r²SCAN gives the (01-15) surface plane of ScTcC2 (space group #160) a surface energy per unit area of 2.18 J m-2.

r²SCAN predicts that LuZnBe(PO4)F4 (space group I-4m2) has a formation energy from the elements of -3.11 eV/atom.

r2SCAN+rVV10 gives La5Cu3Ga2Si3BrF (space group R3m) a rigidity modulus of 36 GPa and a Young's modulus of 93 GPa.

r²SCAN gives the (111) surface plane of Ni4B3 (space group #20) (non-spin-polarized) a surface energy per unit area of 2.35 J m-2.

Experiment gives Al2O3 (trigonal, R-3c) a density of 3.9 g/cm³. GGA-PBEsol predicts that Al2O3 (alumina) (space group #15) has a theoretical density of 3.62 g/cm3 and an E_compound − E_competing phases of 44 meV per atom.

r2SCANh gives Ag2CdSiTeSe3 (space group #8) a net spin moment of 0.00 μB/atom.

r²SCAN gives the (102) surface plane of TiCoGa5 (space group #123) (non-spin-polarized) an electron work function of 4.40 eV.

r²SCAN gives the (01-12) surface plane of Cs4NaSnWO3F9 (space group #160) a surface energy per unit area of 0.22 J m-2.

r²SCAN gives Cu2CdAl3PS5 (space group #81) a formation energy from the elements of -0.90 eV/atom.

G0W0 with spin-orbit coupling gives BaBeTe2 (space group #122) a calculated band-gap energy of 2.16 eV.

r²SCAN predicts that Sc2MoSi2 (space group C2/m) has a rigidity modulus of 69 GPa and a Young's modulus of 172 GPa.

r²SCAN predicts that Sr8Ti7SiO24 (space group #83) has a net spin moment of 0.00 μB/atom.

r²SCAN gives KCu4S3 (space group #123) a bulk modulus B of 53 GPa.

Experiment gives LiIrIn2 (Fm-3m) a volume of 16.88 Å³/atom (diffraction). GGA-PBEsol gives LiIrIn2 (space group #225) a cell volume per atom of 16.7 Å³ per atom.

r2SCAN+rVV10 gives the (11-3) surface of Sr2Pt2In (space group C2/c) a surface energy per unit area of 0.99 J m-2.

r²SCAN predicts that Y2O2Te (space group I4/mmm) has a cell volume per atom of 19.2 Å³ per atom.

r2SCAN+rVV10 predicts that K2Sr4Ti5O14Cl2 (space group Fmm2) has a theoretical density of 4.41 g/cm3, an E_compound − E_competing phases of 53 meV per atom and a cohesive energy (E_coh) of 6.12 eV/atom.

r²SCAN predicts that TaAg6Al2 (space group #129) has a net spin moment of 0.00 μB/atom.

r²SCAN predicts that Zr15N16 (space group #2) has a net spin moment of 0.00 μB/atom.

r²SCAN predicts that the (0001) surface of MgZn2As2 (space group P-3m1) has a surface energy per unit area of 0.54 J m-2.

r²SCAN gives Cu15Al16S32 (space group #81) (non-spin-polarized) a theoretical density of 3.42 g/cm3, a cohesive energy (E_coh) of 4.31 eV/atom and a DOS at the Fermi level of 0.259 per eV per atom.

r2SCAN+rVV10 predicts that RaBa(O2)2 (space group #129) has a cell volume per atom of 17.1 Å³ per atom.

When ScAuGe (P63mc) is measured, the volume is 18.34 Å³/atom (diffraction). r²SCAN predicts that ScAuGe (space group #186) has a cell volume per atom of 18.7 Å³ per atom.

r2SCAN+rVV10 gives ZnBe3Se4 (space group #121) a minimum CB to CB+1 separation ΔE_min around the CBM of 0.00 eV, a minimum directional electron effective mass of 0.33 m0, a maximum directional electron effective mass of 0.82 m0, a splitting between the spin-up and spin-down conduction band minima of 0.00 eV, a splitting between the lowest and next conduction bands at the conduction band minimum of 0.74 eV and a minimum splitting between the top two valence bands near the VBM of 0.00 eV.